| compound | symmetry | case | functional | result | measured |
|---|---|---|---|---|---|
| HfZrO4 | Pc | (010) surface, 15.1 Å film | SevenNet-l3i5 (machine-learned potential) | surface energy 1.62 J/m2 | - |
| ordered InP0.6As0.4 | Cm, No. 8 | - | HSE03 | calculated widest gap near the Fermi level 0.783 eV; calculated gap between filled and empty levels 0.783 eV | InP0.6As0.4 (alloy, F-43m): band gap 0.93 eV (film, 4 K, photoluminescence) |